Computed values

r2SCAN meta-GGA run on rhombohedral MoPd3 in #166 finished: mean atomic volume = 15 A^3/atom
r²SCAN+rVV10 run on rhombohedral Mn3FeS6 in #148 finished: mean atomic volume = 17 A^3/atom
r²SCAN+rVV10 run on LaAgZnAs2 in P3m1 finished: mean atomic volume = 22 A^3/atom
HSE06 hybrid DFT run on monoclinic Ba3W2O9 in #15 finished: mean atomic volume = 14 A^3/atom; vs measured: Ba3W2O9 (R-3c): volume 14.80 Å³/atom (diffraction)
r²SCAN+rVV10 run on CsMg4Sb2P in P4/mmm finished: mean atomic volume = 29 A^3/atom
vdW-DF-cx run on Na3HgF6 in R3 finished: mean atomic volume = 15 A^3/atom
r2SCAN meta-GGA run on TmMn2 in P63/mmc finished: mean atomic volume = 19 A^3/atom
HSE06 hybrid DFT run on triclinic Cu2ZnSiTe2Se2 in #1 finished: mean atomic volume = 24 A^3/atom
r2SCAN meta-GGA run on orthorhombic YAuGa in #62 finished: mean atomic volume = 21 A^3/atom
r2SCAN meta-GGA run on monoclinic Zr2FeNi6 in #12 finished: mean atomic volume = 13 A^3/atom
r2SCAN meta-GGA run on orthorhombic Er4CdS2 in #63 finished: mean atomic volume = 24 A^3/atom
HSE06 hybrid DFT run on tetragonal BaCaTi2O6 in #107 finished: mean atomic volume = 12 A^3/atom
r2SCAN meta-GGA run on cubic BaPt2 in #227 finished: mean atomic volume = 21 A^3/atom
GGA-PBEsol run on Heusler Cu2ZrIn finished: mean atomic volume = 16 A^3/atom; vs measured: volume 16.15 Å³/atom (diffraction)
r²SCAN+rVV10 run on Hg8Bi in P-1 finished: mean atomic volume = 26 A^3/atom
r2SCAN meta-GGA run on monoclinic Ge2SeS in #11 finished: mean atomic volume = 23 A^3/atom